Calculated properties

With vdW-DF3-opt1, we obtain for Ag3Ga [#221] (biaxial ε_∥ = +1.6%, (111) plane) (remark: without LO-TO splitting) a maximum zone-center phonon frequency (no LO-TO splitting) of 167 cm-1. With PET-OMat-S+D3(BJ) (machine-learned potential), we obtain for BeMgP4Sn2 [#121] (remark: without LO-TO splitting) a maximum zone-center phonon frequency (no LO-TO splitting) of 573 cm-1. With PET-OMat-S (machine-learned potential), we obtain for Ti3PbB [Pm-3m] (remark: without LO-TO splitting) a maximum zone-center phonon frequency (no LO-TO splitting) of 658 cm-1. Calculations on Al4Ni3Rh [#229] with HSE06 (remark: without LO-TO splitting) yield a maximum zone-center phonon frequency (no LO-TO splitting) of 371 cm-1. Calculations on Mg2Cd3Te5 [R3m] with r²SCAN (remark: without LO-TO splitting) yield a maximum zone-center phonon frequency (no LO-TO splitting) of 274 cm-1. When AlAs (zinc blende, F-43m) at ambient pressure is measured, the highest zone-centre phonon is 363 cm⁻¹ (Raman). With r²SCAN, we obtain for wurtzite AlAs (4 GPa) (remark: without LO-TO splitting) a maximum zone-center phonon frequency (no LO-TO splitting) of 387 cm-1. Calculations on CrF6Pb [#166] with PBEsol (remark: without LO-TO splitting) yield a maximum zone-center phonon frequency (no LO-TO splitting) of 605 cm-1. With HSE12, we obtain for Pb3Si5 [I-42m] (remark: without LO-TO splitting) a maximum zone-center phonon frequency (no LO-TO splitting) of 458 cm-1. Calculations on CaS2 [#140] with LDA (remark: without LO-TO splitting) yield a maximum zone-center phonon frequency (no LO-TO splitting) of 482 cm-1. Calculations on GaInS3 [#36] with LDA (remark: without LO-TO splitting) yield a maximum zone-center phonon frequency (no LO-TO splitting) of 390 cm-1. Calculations on Ge7Si4Sn3 [#160] with PBEsol (remark: without LO-TO splitting) yield a maximum zone-center phonon frequency (no LO-TO splitting) of 385 cm-1. Calculations on In3GaB2Sb6 [P3m1] with r²SCAN (remark: without LO-TO splitting) yield a maximum zone-center phonon frequency (no LO-TO splitting) of 568 cm-1. Calculations on hexagonal Na3Sb (8 GPa) with PBEsol (remark: without LO-TO splitting) yield a maximum zone-center phonon frequency (no LO-TO splitting) of 264 cm-1. Calculations on AlInS3 [#161] with r²SCAN (remark: without LO-TO splitting) yield a maximum zone-center phonon frequency (no LO-TO splitting) of 370 cm-1. With PBEsol, we obtain for ordered Sn0.5Ge0.4Si0.1 [#160] (remark: without LO-TO splitting) a maximum zone-center phonon frequency (no LO-TO splitting) of 331 cm-1. With r²SCAN, we obtain for In3N2P [#156] (+1% axial strain in the [11-20] direction) (remark: without LO-TO splitting) a maximum zone-center phonon frequency (no LO-TO splitting) of 548 cm-1. Calculations on AlCuSe2 [#84] (biaxial ε_∥ = +0.75%, (001) plane) with SOGGA (remark: without LO-TO splitting) yield a maximum zone-center phonon frequency (no LO-TO splitting) of 430 cm-1. Calculations on Mn2SnNi9 [P-3m1] with r²SCAN (remark: without LO-TO splitting) yield a maximum zone-center phonon frequency (no LO-TO splitting) of 300 cm-1. With SevenNet-l3i5 (machine-learned potential), we obtain for Cl2Cs2F2Pb [#139] (remark: without LO-TO splitting) a maximum zone-center phonon frequency (no LO-TO splitting) of 185 cm-1. With PET-OMAD-S (machine-learned potential), we obtain for Cl6Na2PbSn [#146] (remark: without LO-TO splitting) a maximum zone-center phonon frequency (no LO-TO splitting) of 222 cm-1. Calculations on LiPbSb [#216] with PBEsol (remark: without LO-TO splitting) yield a maximum zone-center phonon frequency (no LO-TO splitting) of 183 cm-1. With PBEsol, we obtain for Ag4SbSn [#123] (remark: without LO-TO splitting) a maximum zone-center phonon frequency (no LO-TO splitting) of 148 cm-1. With PBEsol, we obtain for Ba3OSi [#74] (3 GPa) (remark: without LO-TO splitting) a maximum zone-center phonon frequency (no LO-TO splitting) of 342 cm-1. With SevenNet-l3i5 (machine-learned potential), we obtain for Al3NiPt2 [#160] (remark: without LO-TO splitting) a maximum zone-center phonon frequency (no LO-TO splitting) of 294 cm-1.